1. Zr3NbO8 (No. 25): DFT (PBE) V/N 11 Å³/atom
2. In2Ga2N3As (P3m1), at 4 GPa: r2SCAN+D3(BJ) V/N 15 Å³/atom
3. ScCsTl2F6 (No. 87): PET-MAD-S 1.6+D3(BJ) (machine-learned potential) V/N 20 Å³/atom
4. AuRbSe (No. 63), biaxial ε_∥ = +0.8%, (100) plane: PW91 V/N 34 Å³/atom [lab value: unstrained AuRbSe (Cmcm): volume 31.76 Å³/atom (diffraction)]